{"formula": "In2 O3", "sg": "C2/m, #12", "case": "(100)-oriented surface, d_slab = 17.4 Å", "xc": "r²SCAN+D3(BJ)", "remark": "doubtful: it includes the strain energy of another functional's geometry", "surface energy σ [J/m2]": 1.14}
{"formula": "RhIrO4", "sg": "Cmmm", "case": "(100) surface, 12.8 Å film", "xc": "revPBE", "remark": "doubtful: it includes the strain energy of another functional's geometry", "surface energy σ [J/m2]": 1.35}
{"formula": "cassiterite (SnO2)", "xc": "HSEsol", "calculated minimum direct band gap [eV]": 2.672, "expt.": "band gap 3.6 eV (300 K, optical)"}
{"formula": "YScAlN3", "sg": "Pm", "case": "neutral Al vacancy (6-fold site), 24-atom cell, from the pure elements", "xc": "PBE", "ΔE_f [eV]": 7.71}
{"formula": "Ge1 N4 Si1 Sn1", "sg": "I2_12_12_1, #24", "xc": "LDA", "remark": "doubtful", "hole effective mass (harmonic mean over directions) [m_0]": 1.812}
{"formula": "Ca1 Sb2 Zn2", "sg": "P-3m1, #164", "case": "In(Zn), substitution level 1/12", "xc": "PBE", "electronic density of states near the Fermi level (within about 0.4 eV) [states/eV per atom]": 0.135}
{"formula": "hessite (Ag2Te)", "case": "(010)-oriented surface, d_slab = 6.6 Å", "xc": "r²SCAN+D4", "VBM depth below vacuum [eV]": 4.98}
{"formula": "Bi1 Ge1 Sb1 Se2 Te2", "case": "sheet", "xc": "LAK", "VBM depth below vacuum [eV]": 5.72}
{"formula": "ScNbSe4", "sg": "P2/m", "xc": "rev-vdW-DF2", "lowest optical-branch frequency at the BZ center (negative for an imaginary mode) [cm⁻¹]": -64.61}
{"formula": "As3 In6 P2 Sb1", "sg": "P31m, #157", "xc": "SevenNet-l3i5 (machine-learned potential)", "heat of formation [eV/atom]": -0.22}
{"formula": "TiSn2Se6", "sg": "C2/m", "xc": "PBE+D3(BJ)", "average volume per atom [Å^3/atom]": 24.0}
{"formula": "Hf1 Pt1 S2 Se2", "sg": "Pm, #6", "case": "sheet, 1L", "xc": "HSE06@PBE", "remark": "doubtful", "VBM depth below vacuum [eV]": 6.20}
{"formula": "ordered Hf0.5Zr0.5", "case": "(11-20) film, thickness t ≈ 8 Å", "xc": "r²SCAN", "work function Φ [eV]": 3.11}
{"formula": "CuSnO2", "sg": "P4mm", "case": "sheet, 3 layers", "xc": "LDA", "remark": "doubtful", "electronic density of states near the Fermi level (within about 0.2 eV) [states/eV per atom]": 0.483}
{"formula": "In2Ga3AlAs6", "sg": "Cm", "xc": "LDA", "heat of formation [eV/atom]": -0.29}
{"formula": "Bi1 Ge2 Sb1 Te5", "sg": "Cm, #8", "case": "(010)-oriented surface, d_slab = 12.3 Å", "xc": "r²SCAN", "calculated minimum direct band gap [eV]": 0.739}
{"formula": "Ga1 S1", "case": "neutral V(Ga) in a sheet, S-rich limit, 36-atom supercell", "xc": "PBEsol", "ΔE_f [eV]": 1.74}
{"formula": "As1 Ga2 N1", "case": "(11-20) film, thickness: approx. 7 Å, indexing: ordered cell", "xc": "PBEsol", "electron affinity [eV]": 4.37}
{"formula": "BiSb3Se2Te4", "case": "neutral Sb-on-Se antisite (next to 1 Bi and 5 Sb) in a sheet, 20-atom cell", "xc": "HSEsol", "work function Φ [eV]": 5.09}
{"formula": "Co6 Ge2 Mg1 Si4", "sg": "P3m1, #156", "xc": "r²SCAN", "average volume per atom [Å^3/atom]": 12.0}
{"formula": "Fe1 Ru1", "sg": "P4/mmm, #123", "xc": "MACE-MPA-0 (machine-learned potential)", "remark": "without LO-TO splitting", "highest optical phonon frequency at Γ [cm⁻¹]": 159}
{"formula": "ordered In0.5Al0.25Ga0.25N", "sg": "Pm, #6", "case": "neutral V(N) (next to 1 Al, 2 Ga and 1 In), 32 atoms/cell", "xc": "PBE", "calculated widest DOS gap near the Fermi level E_F [eV]": 1.562, "calculated E_LUMO − E_HOMO [eV]": 0.000}
{"formula": "InGaSe2", "sg": "Cm", "case": "sheet, 1 layer", "xc": "LDA", "calculated minimum direct band gap [eV]": 1.940}
{"formula": "In1 Te1", "sg": "R3m, #160", "case": "sheet, 1L", "xc": "PBE+D3(BJ)", "electron affinity [eV]": 3.86}